Simulation summary

1. FrGaO₂ (space group I-42d): r²SCAN0 computed E_g 5.9 eV
2. Au2Ag3 (space group Immm): HSE06 computed E_g 0.0 eV
3. Dy2AsO2 (space group I4/mmm), on the lattice of Sc2AsO2: HSE06 computed E_g 0.0 eV
4. LiSbS₂ (space group Pnma): DSH computed E_g 2.7 eV
5. ZrPdNiGa (space group F-43m), on the lattice of ZrPdNiSn: HSEsol computed E_g 0.0 eV
6. InPO₄ (space group I-4): DD-r²SCANH computed E_g 8.0 eV [experiment: InPO4 (Cmcm): band gap 3.8 eV]
7. Mg₂ZnO₃ (space group Cc), (001) in-plane biaxial strain of -1.2%: HSE06 computed E_g 4.2 eV
8. YCs₂BiSeS₃ (space group Pm): M11 computed E_g 6.9 eV
9. BiAsSeTe₂ (space group R-3m): HSE06 computed E_g 0.6 eV
10. RuRh2Ga3 (space group P4/mmm): LDA (VWN) computed E_g 0.0 eV
11. LaLuP₂ (space group P4/mmm): HSE12s computed E_g 0.0 eV
12. GaAlSb2 (space group R3m): HSE06 computed E_g 1.0 eV
13. ZnHg₃TeSe₃ (space group Cm): r²SCANh computed E_g 0.4 eV
14. cubic GaP: HSE06 computed E_g 2.3 eV [experiment: band gap 2.26 eV (300 K)]
15. V₄Au₃ (space group P6/mmm): HISS computed E_g 0.0 eV
16. L12 Pt₃Pd: HSE06 computed E_g 0.0 eV
17. Ti₂Mn₂Al₃Ga (space group I4mm): r²SCAN computed E_g 0.0 eV
18. Y4Ga2N (space group I4/mmm): HSE06 computed E_g 0.0 eV
19. B₃GaAs₄ (space group P3m1): HSE06 computed E_g 0.5 eV
20. MnFe₂Al₃ (space group P4/mmm): HSE06 (remark: doubtful: it relaxed to a cell whose proportions differ from the given one's by over 8%) computed E_g 0.0 eV
21. TlInSeBr6 (space group I-4): HSE06 computed E_g 2.5 eV
22. A15 V₃Ir, (111) in-plane biaxial strain of +2.4%: HSE06 computed E_g 0.0 eV [experiment: unstrained V3Ir (A15, Pm-3n): band gap 0 eV (a metal, no gap)]
23. HgZn₂S₂Te (space group P3m1): GW (G₀W₀@HSE06) computed E_g 1.0 eV
24. SrAlInSnO₆ (space group R3): PBEsol computed E_g 2.0 eV